{"formula": "Nb6Cr", "sg": "No. 12", "case": "uniaxially strained by +1% along [100]", "xc": "SevenNet-l3i5 (machine-learned potential)", "remark": "without LO-TO splitting", "maximum zone-center phonon frequency (no LO-TO splitting) [cm⁻¹]": 232}
{"formula": "2H-YCuO2", "case": "uniaxially strained by -1.6% along [0001]", "xc": "HSE06", "calculated minimum vertical band gap [eV]": 4.016, "strain energy Es [meV atom⁻¹]": 2.794, "axial stress under uniaxial loading (tensile positive) [GPa]": -3.618}
{"formula": "Hf5In", "sg": "No. 189", "xc": "GGA-PBEsol", "bulk resistivity × MFP, basal plane [10⁻¹⁶ Ω m²]": 21.60, "ρ0λ along c [10⁻¹⁶ Ω m²]": 17.57, "Poisson's ratio (Hill)": 0.276, "polycrystalline longitudinal sound velocity [km s⁻¹]": 3.848, "shear sound speed (polycrystalline) [km s⁻¹]": 2.139, "Debye temperature from elastic wave velocities [K]": 255.5}
{"formula": "alpha-quartz SiO2", "sg": "P3221", "case": "at 4.5 GPa", "xc": "TPSS", "calculated minimum vertical band gap [eV]": 6.526, "expt.": "SiO2 (P42/mnm) at ambient pressure: optical gap 8.75 eV (single crystal, 290 K, optical absorption threshold)"}
{"formula": "Al4GeSb2Te", "sg": "No. 121", "xc": "LDA", "harmonic average of the effective mass of holes over crystal directions [mₑ]": 0.195}
{"formula": "NaBaAgSnTe3S", "sg": "P1", "xc": "HSE06", "calculated band gap Eg [eV]": 1.6}
{"formula": "NaIn2I3", "sg": "Immm", "case": "-1.5% biaxial strain in the (010) plane", "xc": "GGA-PBEsol", "total (electronic + ionic) dielectric constant": 17}
{"formula": "Al3P2Bi", "sg": "No. 115", "xc": "GGA-PBEsol", "Voigt–Reuss–Hill shear modulus [GPa]": 31.87, "isotropic Young's modulus in the Voigt–Reuss–Hill (VRH) scheme [GPa]": 82.74, "elastic constant C11 [GPa]": 111.8, "elastic constant C12 [GPa]": 42.42, "elastic constant C13 [GPa]": 52.75, "elastic constant C33 [GPa]": 95.19}
{"formula": "Ta5W", "sg": "P-3m1", "xc": "GGA-PBEsol", "remark": "without LO-TO splitting", "maximum zone-center phonon frequency (no LO-TO splitting) [cm⁻¹]": 180}
{"formula": "BaSr3Sn2Te6", "sg": "Cm", "xc": "HSE06", "remark": "doubtful: it includes the strain energy of another functional's geometry", "alloy formation enthalpy from the P-3m1 parent compounds Ba2SnTe3 and Sr2SnTe3 [meV atom⁻¹]": 2.701}
{"formula": "TiNb4AlC2", "sg": "No. 187", "xc": "r²SCAN+SOC", "average DOS within approximately ±0.2 eV of the Fermi level [states/eV per atom]": 0.746}
{"formula": "La2IrNi2", "sg": "No. 71", "xc": "GGA-PBEsol", "remark": "without LO-TO splitting", "maximum zone-center phonon frequency (no LO-TO splitting) [cm⁻¹]": 237}
{"formula": "HgZnTe2", "sg": "P3m1", "xc": "vdW-DF3-opt1", "volume [Å³/atom]": 32}
{"formula": "CsKWO2F4", "sg": "No. 8", "case": "under biaxial strain of +3% in the (001) plane", "xc": "r²SCAN+D3(BJ)-ATM", "ε∞ (isotropic average)": 2.361, "mean long-wavelength refractive index": 1.536}
{"formula": "Cs2SrSn2Se2S2", "sg": "No. 12", "xc": "optB88-vdW", "volume [Å³/atom]": 35}
{"formula": "monoclinic copper germanium sulphide", "sg": "No. 9", "case": "under biaxial strain of +1.5% in the (010) plane", "xc": "HSE06", "volume [Å³/atom]": 19}
{"formula": "Lu3CuO6", "sg": "No. 2", "xc": "GGA-PBEsol", "conduction-band effective mass [mₑ]": 1.75}
{"formula": "Ba2BiSbO6", "sg": "No. 148", "case": "under biaxial strain of -2% in the (0001) plane", "xc": "r²SCAN", "frequency of the lowest Γ-point optical mode (negative values denote imaginary frequencies) [cm⁻¹]": -62.17, "ε∞ (isotropic average)": 4.867, "mean long-wavelength refractive index": 2.206, "extraordinary minus ordinary refractive index": 0.010}
{"formula": "ilmenite-type zinc metagermanate", "xc": "LDA", "E_form [eV atom⁻¹]": -1.9}
{"formula": "Ba2LaTaS6", "sg": "R-3", "xc": "r²SCAN", "D_calc [g cm⁻³]": 4.804, "⟨dNN⟩ [angstrom]": 2.627, "lattice constant a [angstrom]": 7.396, "unit-cell parameter c [angstrom]": 17.23, "average S-site bond length (first coordination sphere) [angstrom]": 2.445}
{"formula": "InGaAl2Sb2As2", "sg": "No. 8", "xc": "GGA-PBEsol", "remark": "without LO-TO splitting", "maximum zone-center phonon frequency (no LO-TO splitting) [cm⁻¹]": 333}
{"formula": "strontium tungsten oxide", "sg": "No. 13", "xc": "GGA-PBEsol", "frequency of the lowest Γ-point optical mode (negative values denote imaginary frequencies) [cm⁻¹]": 64.54, "average lattice thermal conductivity at 300 K [W/(m·K)]": 1.686, "mean κ_lat of the monoisotopic crystal at T = 300 K [W/(m·K)]": 1.689, "expt.": "SrWO4 (I41/a): thermal conductivity 3 W/(m K) (single crystal, 298 K)"}
{"formula": "W2Mo2SSe7", "sg": "P3m1", "xc": "LAK", "remark": "doubtful: it includes the strain energy of another functional's geometry", "E_form [eV atom⁻¹]": -0.6}
{"formula": "Ga4AlP2As3", "sg": "No. 160", "case": "under biaxial strain of +1.5% in the (0001) plane", "xc": "r²SCAN", "strain energy Es [meV atom⁻¹]": 5.484, "mean in-plane stress (negative in compression) [GPa]": 2.622}